Computed values

HSE06 run on InAlPAs (P-4m2), Si substituting for P, 1 in 8 finished: computed maximum bandgap in the neighbourhood of the Fermi energy = 1.493 eV, computed highest occupied to lowest unoccupied eigenvalue gap = 0.000 eV
LDA run on CaLa2Cu3 (P4/mmm), (110) surface, 10.0 Å film finished: density of electronic states g(E) within roughly 0.2 eV on either side of the Fermi level = 0.924 states/eV per atom
r2SCAN+rVV10 run on MnTa2(001) (I4/mmm, tetragonal), t_film = 19.3 Å finished: surface energy per unit area = 3.7 J/m2
PBEsol run on ordered Ta0.5Nb0.5Ni (Imma, orthorhombic) finished: ΔEf = -0.2 eV/atom
PET-MAD-S 1.6 (machine-learned potential) run on CGe2Si3 (Cmc21, orthorhombic) finished: GH = 76.08 GPa, isotropic Young's modulus in the Voigt–Reuss–Hill (VRH) scheme = 185.5 GPa, ΔH_mix relative to SiC (P63mc) and SiGe (P63mc) = 195.5 meV per atom, Poisson's ratio (Hill) = 0.219, HV (empirical estimate) = 11.49 GPa, isotropic aggregate VP = 7.280 km/s
PBEsol run on B2CRh2Th (I4/mmm, tetragonal), nitrogen incorporated on the boron sublattice, substitution level 1/10 finished: density of electronic states g(E) within roughly 0.4 eV on either side of the Fermi level = 0.263 states/eV per atom
HSE06 run on HfNi2B2 (I4/mmm), (100) surface, 10.2 Å film (remark: doubtful: it includes the strain energy of another functional's geometry) finished: surface energy per unit area = 3.3 J/m2
HSE06 run on A15 SiW3 finished: ΔEf = 0.0 eV/atom
HSE06 run on ilmenite-type CaO3Sn(11-20), t_film = 8.3 Å finished: computed bandgap energy = 3.8 eV; vs observed: bulk CaO3Sn (R-3): band gap 4.4 eV (powder, optical absorption)
PBEsol run on GeSc (C2/c, monoclinic), aluminum incorporated on the germanium sublattice, substitution level 1/14 finished: energy of substitution = 0.9 eV
r2SCAN run on AgInBi (F-43m) finished: density of electronic states g(E) within roughly 0.4 eV on either side of the Fermi level = 0.514 states/eV per atom
r2SCAN+D3(BJ)-ATM run on AgRh2Sn2 (P4/mbm, tetragonal) finished: computed bandgap energy = 0.0 eV
HSE06 run on As3Ga5Te3 (Pmm2, orthorhombic) finished: density of electronic states g(E) within roughly 0.4 eV on either side of the Fermi level = 0.015 states/eV per atom
rVV10 run on MoVS2Se2 (Pm) finished: density of electronic states g(E) within roughly 0.4 eV on either side of the Fermi level = 0.236 states/eV per atom, spin polarization P close to the Fermi level = -25.54 %, maximum local spin moment = 0.851 Bohr magnetons
HSE06 run on KSe2Tl(100) (I4/mcm, tetragonal), t_film = 12.0 Å finished: surface energy per unit area = 0.2 J/m2
PBEsol run on Hf2NiPdSi4 (Pm, monoclinic), neutral antisite nickel on the palladium sublattice, pure-element reservoirs, 32-atom supercell finished: energy of formation = 0.2 eV